According to MACE-MPA-0+D3(BJ) (machine-learned potential), Bi_Sn (site 1 of 2) in SnK2GeSb2 in No. 156 (1 in every 8 substituted) has an energy of substitution of 0.60 eV.

According to HSE06@PBE, Sn3HfO8 in No. 12 has a calculated band gap Eg of 3.96 eV.

At the rev-vdW-DF2 level, a two-dimensional crystal of Ge2BiSb3Te8 in No. 6 (2-layer stack) shows a mean nearest-neighbour distance of 2.981 angstrom, an out-of-plane distance between the outermost atoms of 25.09 angstrom and an avg. interlayer spacing of 13.93 angstrom.

At the PET-OMAD-S (machine-learned potential) level, a neutral Pb-on-Te antisite in PbCdTe2 in R-3m (28-atom cell, from the pure elements) shows a formation energy E_f of 1.46 eV.

According to LDA, a two-dimensional crystal of SnHfS2Se2 in No. 6 (1 ML) (remark: doubtful) has a WF of 6.13 eV.

At the SevenNet-l3i5 (machine-learned potential) level, ordered SnSe1.5S0.5 in No. 166 shows a formation energy from the elements of -0.34 eV atom⁻¹.

According to GGA-PBEsol, V_Ga^{×} (site 1 of 2) in AlGa2Sb3 in No. 156 (periodic cell with 24 atoms) has a calculated highest occupied to lowest unoccupied eigenvalue gap of 0.000 eV.

At the PBE+D3(BJ) level, the (11-20) surface of NaSbSeTe in R3m (10.6 Å film) (remark: doubtful: it includes the strain energy of another functional's geometry) shows a surface energy σ of 0.64 J/m2.

According to PBE+D3(BJ), InGa3Se4 in Cm has an a of 16.27 angstrom, a b lattice parameter of 3.838 angstrom, a lattice constant c of 6.655 angstrom and a conventional unit cell angle β of 98.01 °.

At the GGA-PBE level, V_Na^{×} in ordered NaCl0.5Br0.5 in No. 166 (28-site supercell, all Δμ = 0 relative to the elemental phases) (remark: doubtful: it includes the strain energy of another functional's geometry) shows a formation energy E_f of 4.17 eV.

At the rev-vdW-DF2 level, a two-dimensional crystal of ZrHf3S5Se3 in No. 6 (2-layer stack) (remark: doubtful) shows an E_vac − E_CBM of 5.39 eV.

At the r²SCAN level, V_C^{×} (next to 3 Al and 3 Zn) in Al3ZnC3 in No. 160 (periodic cell with 28 atoms) shows a DOS near EF (about ±0.4 eV) of 0.214 states/eV per atom.

At the GGA-PBEsol level, the (100) surface of beta-AlGaO3 in C2/m (17.7 Å film) shows a calculated min. direct gap of 2.951 eV. In the lab, AlGaO3 (alloy, R-3c) shows a band gap of 6.45 eV (film, XPS energy-loss onset).

According to HSE06@PBE, a two-dimensional crystal of BiSrS2F in No. 129 (2-layer stack) (remark: doubtful: the k-points may have missed a band edge, or a crossing of bands) has a calculated band gap Eg of 1.12 eV. In the lab, BiSrS2F (P4/nmm) shows an optical gap of 1.07 eV (at an unstated temperature, by optical absorption, on a powder).

According to r2SCAN+rVV10, Si5Ge3 in P-43m has a calculated band gap Eg of 0.69 eV.

At the HSEsol level, In_i^{×} in InScSi2O7 in No. 5 (periodic cell with 33 atoms) shows a calculated widest gap in the density of states around EF of 1.969 eV, a calculated highest occupied to lowest unoccupied eigenvalue gap of 1.116 eV, a M_tot per cell of 1 μB and a maximum site-projected spin moment of 0.075 μB.

At the GGA-PBEsol level, a two-dimensional crystal of RhIr3As4I4 shows a DOS near EF (about ±0.4 eV) of 0.580 states/eV per atom.

According to PBE0@PBE, rock-salt sodium chloride in No. 225 has a calculated band gap Eg of 7.30 eV. When it is measured, the band gap is 8.5 eV (rock-salt, approximate).

At the GGA-PBE level, Sc2InAl3N6 in P3m1 shows a compression modulus of 156 GPa.

At the rigid-ion Morse (force field) level, a (010)-oriented surface of ordered Ge0.5Si0.5O2 in No. 65 (9.2 Å thick film) shows a surface energy σ of 1.95 J/m2.

At the WC level, a neutral Se vacancy (6-fold site) in a sheet of Sb2Se2Te (under -1.5% of biaxial strain in its plane, 35-atom cell) (remark: doubtful) shows an E_vac − E_CBM of 4.72 eV.

At the GGA-PBEsol level, the (11-20) surface of CoCuSi4 in R-3m (5.8 Å film) shows a surface energy σ of 1.46 J/m2.

At the optB88-vdW level, a sheet of Ga2SeS in R3m (3 layers) (remark: doubtful) shows an E_vac − E_CBM of 4.69 eV.

According to rev-vdW-DF2, cubic perovskite potassium niobate has a volume per atom of 13.0 A^3/atom. In the lab, KNbO3 (P4mm) shows a volume of 12.98 Å³/atom (diffraction).

According to GGA-PBE, a (110)-oriented surface of NbTiHfN3 in No. 107 (8.7 Å thick film) has a DOS near EF (about ±0.2 eV) of 0.407 states/eV per atom.

According to LDA, a (111)-oriented surface of NiSi2 (nickel disilicide) in No. 225 (15.6 Å thick film) (remark: doubtful: it includes the strain energy of another functional's geometry) has a surface energy σ of 1.29 J/m2.

According to EAM (force field), a (100)-oriented surface of eta2-CuAl in No. 12 (3.9 Å thick film) has a surface energy σ of 1.20 J/m2.

According to GGA-PBEsol, ordered Sc0.6In0.4N in No. 12 has a calculated band gap Eg of 1.36 eV.

At the GGA-PBEsol level, a (100)-oriented surface of ordered TiGe0.5Si1.5 in No. 5 (6.3 Å thick film) shows a WF of 4.28 eV.

At the GGA-PBEsol level, TaHf2Ge4Si2 in No. 21 shows a DOS near EF (about ±0.4 eV) of 0.277 states/eV per atom and an energy of mixing ΔE_mix (reference states: Ta3Ge4Si2 and Hf3Ge4Si2, both in space group C222) of -12.30 meV per atom.

At the LDA level, a (11-20)-oriented surface of GaBSb2 in No. 160 (6.0 Å thick film) shows a WF of 4.13 eV.

At the HSE06@PBE level, a (100)-oriented surface of In2O3 (indium(III) oxide) in No. 12 (5.8 Å thick film) shows a calculated band gap Eg of 2.09 eV. Experiment gives bulk In2O3 (cubic, Ia-3) a band gap of 2.8 eV.